Computed values

kagome-staircase nickel orthovanadate by HSE06 → spin moment of Ni 1.70 μB [experiment: ordered moment 2.4 μB (single crystal, for Ni, 0.1 K, single-crystal neutron diffraction)]
CdI2-type nickel ditelluride by RPBE → spin moment of Ni 0.00 μB
monoclinic sodium nickel oxide by LDA → spin moment of Ni 0.60 μB [experiment: ordered moment 1 μB (monoclinic Jahn-Teller distorted layered structure, powder, for Ni, neutron diffraction)]
columbite-type nickel niobate by optB86b-vdW → spin moment of Ni 1.51 μB
L21-AlTiNi2 by MS2 → spin moment of Ni 0.34 μB
CaCu5-type lanthanum pentanickel by revPBE+D3 → spin moment of Ni 0.36 μB
hexagonal Mo3Ni2O8 (space group P6_3mc) by vdW-DF-cx → spin moment of Ni 1.44 μB [experiment: ordered moment 1.47 μB (hexagonal, polar honeycomb M2Mo3O8 type, single crystal, for Ni, 2 K, single-crystal neutron diffraction)]
Ni31Si12 (space group P321) by vdW-DF2 → spin moment of Ni 0.00 μB